compound & space group & system & theory & remark & result & experiment \\
\hline
rhombohedral InCuSe2 & R-3m & - & DFT-PBEsol & - & average volume per atom 26 A^3/atom & InCuSe2 (I-42d): volume 24.24 Å³/atom (diffraction) \\
trigonal RbNaZn2As2 & P-3m1 & - & DFT-PBEsol & - & calculated minimum direct band gap 0.369 eV & - \\
V4GaSiC2 & P-6m2 & - & DFT-HSE06 & without LO-TO splitting & maximum zone-center phonon frequency (no LO-TO splitting) 695 cm-1 & - \\
orthorhombic B2NP & Pmn21 & [010] axis strained uniaxially by -0.75% & GFN1-xTB (tight binding) & - & strain energy Es 0.797 meV per atom; uniaxial stress (+ tensile, − compressive) -3.874 GPa & - \\
ThCr2Si2-type LaCo2P2 & I4/mmm & P = 4 GPa & DFT-HSE06 & - & D(E) averaged from about 0.2 eV below to about 0.2 eV above EF 0.419 states/eV per atom; electron spin polarization in an energy window around EF 12.29 %; max. atomic spin moment ms 0.886 μ_B & LaCo2P2 (I4/mmm): ordered moment 0.44 μB (for Co, by neutron diffraction, on a polycrystal) \\
rutile MoO2 & P42/mnm & +2.4% shear strain between [110] and [001] & PBEsol+DMFT & - & largest long-lived d-shell local moment in the paramagnetic state 1.753 μ_B; largest instantaneous d-shell moment m_inst 2.209 μ_B & - \\
rhombohedral K2LiSb & R3m & - & HSEsol & - & average volume per atom 33 A^3/atom & - \\
Li10N3Br & P-6m2 & +2% biaxial strain in the (0001) plane, other dimensions held & DFT-r2SCAN & - & strain energy Es 3.134 meV per atom; direction-averaged in-plane stress σip (positive for tension) 2.399 GPa & - \\
rhombohedral Ca2Ga4SO7 & R3m & - & r2SCAN+D3(BJ)-ATM & without LO-TO splitting & maximum zone-center phonon frequency (no LO-TO splitting) 698 cm-1 & - \\
tetragonal SnNI & P4/nmm & - & vdW-DF2 & without LO-TO splitting & maximum zone-center phonon frequency (no LO-TO splitting) 521 cm-1 & - \\
trigonal Fe2Co & P-3m1 & under biaxial strain of +1.5% in the (0001) plane & DFT (LDA) & - & D(E) averaged from about 0.2 eV below to about 0.2 eV above EF 0.573 states/eV per atom; electron spin polarization in an energy window around EF -26.67 %; max. atomic spin moment ms 2.627 μ_B & - \\
monoclinic AuAsO2 & P21/m & under biaxial strain of -1.6% in the (001) plane & DFT-r2SCAN & - & average volume per atom 16 A^3/atom & - \\